{"compound": "α-OsP4", "method": "HSE06 hybrid DFT", "theoretical band gap [eV]": 1.27, "observed": "band gap = 0.4 eV (r, CdP4 type, powder, 300 to 500 K, thermal gap, twice the resistivity activation energy, resistivity vs temperature)"}
{"compound": "YBe2B2", "space_group": "I4/mmm", "method": "r2SCAN meta-GGA", "bulk modulus B [GPa]": 148}
{"compound": "MnPO4·H2O", "space_group": "C2/c", "method": "r²SCAN+U+rVV10", "cell volume per atom [Å^3/atom]": 9.7, "observed": "volume = 9.05 Å³/atom (4 K, diffraction)"}
{"compound": "YNi2Si2", "space_group": "P4/nmm", "method": "derived from the RPA on formation and cohesion (on PBEsol's orbitals)", "mass-specific heat of formation −ΔH_f/m from the RPA [kJ/g]": 1.486}
{"compound": "BeB2O4", "space_group": "P21", "method": "DFT (PBE)", "net spin moment [Bohr magnetons per atom]": 0.00}
{"compound": "RbLi3Br4", "space_group": "Pmn21", "method": "DFT (PBE)", "ρ_calc [g cm⁻³]": 2.84, "formation energy with respect to competing phases [meV per atom]": 34, "atomization energy per atom [eV atom⁻¹]": 2.98}
{"compound": "Ba2CdSi2O7", "space_group": "P-421m", "method": "r2SCAN meta-GGA", "net spin moment [Bohr magnetons per atom]": 0.00}
{"compound": "Sb2O3", "space_group": "Pnnm", "method": "r²SCAN+rVV10", "formation energy [eV atom⁻¹]": -1.43, "observed": "Sb2O3 (phase not stated): formation enthalpy = -698.73 kJ/mol (298 K)"}
{"compound": "orthorhombic NaClO4", "space_group": "Cmcm", "method": "DFT (PBE)", "ρ_calc [g cm⁻³]": 2.34, "formation energy with respect to competing phases [meV per atom]": 61, "atomization energy per atom [eV atom⁻¹]": 3.06, "observed": "density = 2.5 g/cm³ (orthorhombic, single crystal), cohesive energy = 2.818 eV per atom"}
{"compound": "cubic perovskite LiBaH3", "method": "AFQMC on cohesion (against r²SCAN)", "AFQMC correction to the cohesive energy [eV atom⁻¹]": 0.00}
{"compound": "Cs2AgRhI6", "space_group": "Fm-3m", "method": "HSE06 hybrid DFT", "theoretical band gap [eV]": 0.64}
{"compound": "RbMoReAs2", "space_group": "P-6m2", "method": "r2SCAN meta-GGA", "ρ_calc [g cm⁻³]": 5.89, "formation energy with respect to competing phases [meV per atom]": -15, "atomization energy per atom [eV atom⁻¹]": 4.31}